Computed values

Compound  Symmetry  Functional  Polycrystalline longitudinal sound velocity [km s⁻¹]  Transverse sound velocity vt of the polycrystalline aggregate [km s⁻¹]  ΘD (elastic) [K]  experiment
rock-salt SeSn  Fm-3m  DFT (r2SCAN)  4.007  2.310  254.2  SeSn (Pnma): transverse speed of sound 1250 m/s (ultrasonic pulse echo), Debye temperature 189 K (polycrystal, calorimetric, T^3 term of the low-temperature heat capacity); SeSn (α, Pnma): longitudinal speed of sound 2717 m/s